DFT results

Formula  Space group  Case  Theory  Remark  Result  measured
monoclinic Ag2In2SSe3  #5  substitutional Ge impurity at the In site (Ge_In), 1/8 substitution  HSE  -  calculated widest DOS gap near the Fermi level E_F 0.695 eV; calculated E_LUMO − E_HOMO 0.000 eV  -
wolframite-type indium niobate  -  substitutional Zr impurity at the In site (Zr_In), 1/4 substitution  HSE  -  calculated widest DOS gap near the Fermi level E_F 4.630 eV; calculated E_LUMO − E_HOMO 0.000 eV  -
HfSnS2Se2  P3m1  Ta substituting for Sn (next to 6 Se), 1 in 8  HSE06+D3(BJ)  doubtful  calculated widest DOS gap near the Fermi level E_F 0.680 eV; total spin magnetic moment of the cell 0.000 Bohr magnetons; maximum spin magnetic moment on a single atom 0.000 Bohr magnetons  -
cinnabar (mercuric sulfide)  -  substitutional Se impurity at the Hg site (Se_Hg), 1/12 substitution  HSE  -  calculated widest DOS gap near the Fermi level E_F 1.850 eV; calculated E_LUMO − E_HOMO 1.850 eV  undoped HgS (α (cinnabar, hexagonal), P3121): band gap = 2.0 eV
hexagonal BaMnCO3F2  #176  substitutional H impurity at the O site (H_O), 1/18 substitution  DD-r2SCANH  doubtful  calculated widest DOS gap near the Fermi level E_F 4.226 eV  -
hexagonal Cs5KBi2  #187  substitutional Na impurity at the K site (Na_K), 1/4 substitution  PBE0  -  calculated widest DOS gap near the Fermi level E_F 0.815 eV; calculated E_LUMO − E_HOMO 0.815 eV  -
cubic Rb2LiLuCl6  #225  neutral vacancy on the Cl sublattice (V_Cl), supercell size: 40 atoms  HSE  -  calculated widest DOS gap near the Fermi level E_F 4.615 eV; calculated E_LUMO − E_HOMO 1.427 eV; total spin magnetic moment of the cell 1 Bohr magnetons; maximum spin magnetic moment on a single atom 0.115 Bohr magnetons  -
InGaSSe  C2/m  -  DD-RSH-CAM  -  calculated widest DOS gap near the Fermi level E_F 2.098 eV; calculated E_LUMO − E_HOMO 2.098 eV  -
Ga2Al4P3As3  P3m1  -  HSE  -  calculated widest DOS gap near the Fermi level E_F 1.933 eV; calculated E_LUMO − E_HOMO 1.933 eV  -
trigonal InSiTe3  #162  substitutional Pt impurity at the Te site (Pt_Te), 1/18 substitution  mBJ  -  calculated widest DOS gap near the Fermi level E_F 0.831 eV; calculated E_LUMO − E_HOMO 0.831 eV  -
monoclinic CaGe3S4  #6  neutral vacancy on the S sublattice (V_S) (site 4 of 4), supercell size: 32 atoms  HSE  -  calculated widest DOS gap near the Fermi level E_F 0.892 eV; calculated E_LUMO − E_HOMO 0.892 eV  -
BaO  P42/mnm  Y substituting for Ba, 1 in 16  DD-RSH-CAM  -  calculated widest DOS gap near the Fermi level E_F 3.121 eV; maximum spin magnetic moment on a single atom 0.018 Bohr magnetons  undoped BaO (Fm-3m): band gap = 4.2 eV (single crystal)
tetragonal Cs2SrMgBi2  #115  neutral interstitial Cu (Cu_i), supercell size: 24 atoms  DFT-LDA  -  calculated widest DOS gap near the Fermi level E_F 0.424 eV; calculated E_LUMO − E_HOMO 0.000 eV  -
rhombohedral Ba2BiTaO6  -  substitutional Pb impurity at the Bi site (Pb_Bi), 1/4 substitution  B3PW91  doubtful: a missing or small moment may come from starting with too little spin, or none  calculated widest DOS gap near the Fermi level E_F 1.942 eV; calculated E_LUMO − E_HOMO 0.000 eV; total spin magnetic moment of the cell 0.000 Bohr magnetons; maximum spin magnetic moment on a single atom 0.000 Bohr magnetons  Ba2BiTaO6 (R-3): band gap = 3.2 eV (film, 40 nm, optical absorption)
orthorhombic GeSi7  #51  neutral Ge on the Si site (Ge_Si) (site 2 of 5), supercell size: 32 atoms  MVS  -  calculated widest DOS gap near the Fermi level E_F 0.842 eV; calculated E_LUMO − E_HOMO 0.842 eV  -
tetragonal SnGe2N4  #122  substitutional In impurity at the Sn site (In_Sn), 1/4 substitution  HSE  -  calculated widest DOS gap near the Fermi level E_F 2.041 eV; calculated E_LUMO − E_HOMO 0.000 eV; total spin magnetic moment of the cell 1 Bohr magnetons; maximum spin magnetic moment on a single atom 0.089 Bohr magnetons  -